{"compound": "platinum palladium silicide (PtPdSi₂)", "space_group": "Pmn2₁, orthorhombic", "system": "under uniaxial strain of +0.8% in the [100] direction", "method": "DFT-PBEsol", "calculated bandgap energy [eV]": 0.00}
{"compound": "CaAgAs", "space_group": "P63/mmc", "system": "on the lattice of CaAuAs", "method": "MACE-MPA-0 (machine-learned potential)", "remark": "without LO-TO splitting", "highest phonon wavenumber at q = 0 (without LO–TO splitting) [1/cm]": 192}
{"compound": "Mn3Ir2Al3", "space_group": "P-6m2", "system": "+1% uniaxial strain along [0001]", "method": "DFT-PBE", "calculated bandgap energy [eV]": 0.00}
{"compound": "rhenium molybdenum oxide (ReMoO₅)", "space_group": "Cc, monoclinic", "system": "2 GPa", "method": "DFT (LDA)", "remark": "doubtful: the average over energy may be far from the value at the Fermi level itself, and can even change the other way", "N(E) within ~0.4 eV of EF [states/eV per atom]": 0.362}
{"compound": "GaInSTe", "space_group": "Pmn2₁, orthorhombic", "system": "uniaxial [100] strain of +3%, laterally clamped", "method": "PET-OMAD-S (machine-learned potential)", "strain energy [meV per atom]": 4.308, "applied uniaxial stress (σ > 0 for tension) [GPa]": 1.761}
{"compound": "barium titanium oxide (BaTiO₃)", "space_group": "Amm2, orthorhombic", "system": "under uniaxial strain of +3% in the [100] direction", "method": "GLLB-SC", "calculated bandgap energy [eV]": 4.15, "experimental value": "unstrained BaTiO3 (perovskite, P4mm): band gap 3.3 eV (approximate)"}
{"compound": "indium gallium sulfide (In₃GaS₆)", "space_group": "R3, rhombohedral", "method": "DFT-r2SCAN", "directional harmonic mean hole mass ⟨1/mh*⟩⁻¹ [m_0]": 0.688}
{"compound": "SiO2", "space_group": "P6222", "method": "Tersoff (force field)", "volume [Å^3/atom]": 14.3, "experimental value": "volume 13.23 Å³/atom (diffraction)"}
{"compound": "LaIrSi3", "space_group": "I4mm", "method": "r2SCAN+SOC", "volume [Å^3/atom]": 18.1, "experimental value": "volume 17.99 Å³/atom (diffraction)"}
{"compound": "sodium manganese oxide (Na₃MnO₃)", "space_group": "P2₁/c, monoclinic", "method": "PBE+U", "volume [Å^3/atom]": 14.3}
{"compound": "InGaTe2", "space_group": "P-6m2", "method": "PBE0", "calculated minimum vertical band gap [eV]": 1.602}
{"compound": "hafnium zirconium selenide (Hf₂ZrSe₆)", "space_group": "P-3m1, trigonal", "system": "-0.8% isotropic strain within the (0001) plane", "method": "SevenNet-0+D3(BJ) (machine-learned potential)", "frequency of the lowest Γ-point optical mode (negative values denote imaginary frequencies) [1/cm]": 19.16}